Calculated properties

NbIrSi (Pnma, no. 62) by WC (remark: doubtful: it includes the strain energy of another functional's geometry) -> formation enthalpy -0.88 eV/atom
CaPt2ZnSi (P4/nmm) by AM05 -> DOS near E$_F$ (about ±0.2 eV) 0.456 states/eV per atom
MoCo$_2$IrSi$_5$ (Cm, no. 8) by r2SCAN -> DOS near E$_F$ (about ±0.2 eV) 0.303 states/eV per atom
La$_2$Ni$_3$ZnSb$_4$ (P$\bar{4}$m2, no. 115), +0.5% uniaxial strain along [110] by OFR2 (remark: doubtful: the average over energy may be far from the value at the Fermi level itself, and can even change the other way) -> DOS near E$_F$ (about ±0.2 eV) 0.397 states/eV per atom
Ru$_2$NiAl$_2$ (I4mm, no. 107), +2.4% uniaxial strain along [001], other dimensions held by LAK -> theoretical band gap 0.00 eV
InGa$_3$BSb$_5$ (R3m, no. 160) by PET-MAD-S 1.6 (machine-learned potential) (remark: without LO-TO splitting) -> highest-frequency Γ mode without LO–TO splitting 535 cm-1
Nb8Pb (I4/mmm) by PET-OMAD-S (machine-learned potential) -> frequency of the lowest Γ-point optical mode (negative values denote imaginary frequencies) 66.85 cm-1
Ge2SeTe, sheet by HSE12 -> E$_{vac}$ − E$_{VBM}$ 4.50 eV
Hf$_2$TiVO$_8$ (C2/m, no. 12) by PBEsol -> formation enthalpy -3.15 eV/atom
CaHfN2 (P4/nmm) by HSE06 -> theoretical band gap 2.86 eV
CoRh$_4$Ni$_2$Cu (P4mm, no. 99) by PBEsol -> atomic volume 12.2 Å³ per atom
AgCuCoSn (Pmmm, no. 47) by PBEsol -> atomic volume 14.5 Å³ per atom
CaCuFeP2 (I-4m2) by PBEsol (remark: not the ground state; without LO-TO splitting) -> highest-frequency Γ mode without LO–TO splitting 338 cm-1
Ca$_2$FeO$_3$Cl (P4/nmm, no. 129), +2% biaxial strain in the (001) plane, other dimensions held by r2SCAN -> ⟨d$_{NN}$⟩ 2.195 Å, shortest O–neighbor distance in the first coordination shell 1.874 Å, largest O–ligand distance in the first coordination shell 1.982 Å
LuSF (P4/nmm) by r2SCAN -> compression modulus 121 GPa
Ta$_4$VPd (Amm2, no. 38), +1% uniaxial strain along [100] by r2SCAN -> largest Ta–ligand distance in the first coordination shell 3.341 Å, mean strain normal to the load axis -0.375 %
Ta2Re2S3Te5 (P3m1) by r²SCAN+rVV10 (remark: doubtful) -> atomic volume 23.4 Å³ per atom
Ag$_3$Zn (Fm$\bar{3}$m, no. 225) by HSE06 (remark: doubtful: it includes the strain energy of another functional's geometry) -> formation enthalpy 0.01 eV/atom
Sr2AuAsO6 (C2/m), -1.5% biaxial strain in the (010) plane by mBJ -> directional harmonic mean hole mass ⟨1/m$_h$*⟩⁻¹ 2.958 m₀
PtPd$_2$Au (P4/mmm, no. 123), +3% biaxial strain in the (001) plane by r2SCAN -> DOS near E$_F$ (about ±0.2 eV) 1.344 states/eV per atom, mean magnitude of the group velocity on the Fermi surface 2.823 10⁵ m/s, average of the two in-plane principal stresses (tension taken as positive) 2.995 GPa
CdTiO3 (Pnma) by r2SCAN -> atomic volume 11.1 Å³ per atom; vs expt.: CdTiO3 (Pna21): volume = 11.03 Å³/atom (diffraction)
RbTiBr$_3$ (P6$_3$/mmc, no. 194), -2.4% biaxial strain in the (11-20) plane, other dimensions held by OFR2 -> DOS near E$_F$ (about ±0.2 eV) 0.444 states/eV per atom
CdGa$_2$SnAs$_4$ (I$\bar{4}$2m, no. 121) by HSE06 -> formation enthalpy -0.32 eV/atom
Al$_3$Se$_2$S (C2/c, no. 15) by PET-MAD-S 1.6 (machine-learned potential) -> VRH shear modulus G 36.03 GPa, polycrystalline Young's modulus (Hill) 91.44 GPa, Γ-point frequency of the computational cell's topmost phonon branch 332.8 cm-1, total-energy difference E − E(ordered Immm) 1.148 meV per atom, isotropic Poisson ratio (VRH) 0.269, longitudinal acoustic velocity (polycrystalline average) 5.339 km/s
InBN$_2$ (P3m1, no. 156) by PET-MAD-S 1.6 (machine-learned potential) -> formation enthalpy 0.04 eV/atom
KAu2PO4 (I-42m) by revTPSS -> theoretical band gap 0.00 eV
YbIn (Pm-3m) by TPSS -> mean magnitude of the group velocity on the Fermi surface 9.006 10⁵ m/s
PbGe3SSe3 (Cm), -2.25% uniaxial strain along [010] by vdW-DF2 -> theoretical band gap 0.71 eV
cotunnite-type CdF$_2$ by HSE06+BSE -> n(589 nm) with excitonic effects 1.723; vs expt.: CdF2 (C1 (fluorite), Fm-3m): refractive index = 1.56 (at 589 nm)
C23H11F5O2S2 (P-1), at 1 GPa by rVV10 -> largest C–ligand distance in the first coordination shell 1.528 Å, volume change -5.475 %
Ga$_2$B$_2$N$_3$P (R3m, no. 160) by PBEsol -> atomic volume 10.1 Å³ per atom
Pb$_8$S$_5$SeTe$_2$ (P2/m, no. 10), +1.5% uniaxial strain along [001] by HSE06 -> lattice parameter along the a axis 7.485 Å, unit-cell parameter b 4.312 Å, c-axis length 14.59 Å, ρ 7.704 g/cm³, ⟨d$_{NN}$⟩ 3.021 Å, shortest S–neighbor distance in the first coordination shell 2.970 Å